formula; symmetry; system; method; computed direct gap Eg,dir [eV]; observed
orthorhombic LaBO3; -; -; DFT-HSE06; 6.821; -
diamond (C); -; at 2 GPa; PBE0; 7.853; C (diamond, Fd-3m) at ambient pressure: smallest direct gap = 7.4 eV (298 K)
YGa3O6; R3; -2% biaxial strain in the (0001) plane; HSE06@PBE; 4.615; -
Sr2ZrTiO6; P4/mmm; at 5 GPa; PBE0; 4.723; -
stishovite (SiO2); -; -3.6% uniaxial strain along [110]; rSCAN; 6.312; unstrained SiO2 (P42/mnm): optical gap = 8.75 eV (single crystal, 290 K, optical absorption threshold)
SrAgOF; P4/nmm; -; DFT-PBEsol; 0.315; -
Ba2TiSnO6; P4mm; -; HSEsol; 4.266; -
BaPb2As2O8; P1; -2% biaxial strain in the (010) plane; DFT-PBE; 3.582; -
Hf3SnS8; P-3m1; -; DFT-PBE; 1.630; -
In5AlP6; P-4m2; -1.2% uniaxial strain along [001]; DFT-PBE; 0.808; -
AgLaO2; I4_1/amd; on the lattice of AgNdO2; HSE03; 2.606; -
GaAlO3; R3c; -3% biaxial strain in the (0001) plane, other dimensions held; HSE06@PBE; 6.033; GaAlO3 (alloy, R-3c): band gap = 6.45 eV (film, XPS energy-loss onset)
HgZnSe2; P3m1; -; PBE0; 1.456; -
SnSi2O6; C2; -; DFT-HSE06; 5.432; -
GaAl3B2P6; Cm; -4.5% biaxial strain in the (100) plane, other dimensions held; HSE06@PBE; 1.295; -
Pb2ZrSnO6; Pmm2; -; DFT-r2SCAN; 3.251; -